{"compound": "SiO2", "space_group": "P-4m2", "method": "DFT (PBE)", "volume [Å³/atom]": 21, "measured": "SiO2 (P3221): volume = 12.54 Å³/atom (diffraction)"}
{"compound": "FeCrRh2O6", "space_group": "R3", "method": "r2SCAN+U", "largest atomic moment [μB]": 3.88, "magnetisation [T]": 0.23, "lead of parallel spins over the best other order [meV per magnetic atom]": -15}
{"compound": "Rh2HfS6", "space_group": "P-31m", "method": "r2SCAN+D4", "volume [Å³/atom]": 19}
{"compound": "YMgNi", "space_group": "Cmcm", "method": "DFT (r2SCAN)", "bulk modulus [GPa]": 60}
{"compound": "Ni(OH)F", "space_group": "Pmn2_1", "method": "r2SCAN+U", "largest atomic moment [μB]": 1.71, "magnetisation [T]": 0.00, "lead of parallel spins over the best other order [meV per magnetic atom]": -18}
{"compound": "YScCl3", "space_group": "C2/m", "method": "DFT (r2SCAN)", "net magnetic moment [μB/atom]": 0.0}
{"compound": "Ba2MgCl6", "space_group": "Fm-3m", "method": "r2SCAN+rVV10", "density [g/cm³]": 3.79, "energy above competing phases [meV/atom]": 51, "cohesive energy [eV/atom]": 4.28}
{"compound": "Cs2BeF4", "space_group": "Fd-3m", "method": "DFT (PBE)", "net magnetic moment [μB/atom]": 0.0}
{"compound": "Ti3Rh", "space_group": "Pm-3n", "method": "DFT (PBE)", "formation energy [eV/atom]": -0.4}
{"compound": "CsHgGaF6", "space_group": "Pmmm", "method": "hybrid DFT (HSE06)", "calculated least direct gap [eV]": 5.22}
{"compound": "CaHgSn", "space_group": "P63/mmc", "method": "DFT (r2SCAN)", "formation energy [eV/atom]": -0.5}
{"compound": "La2GaAlO6", "space_group": "C2/m", "method": "DD-r2SCANH with spin-orbit coupling", "calculated band gap [eV]": 6.2}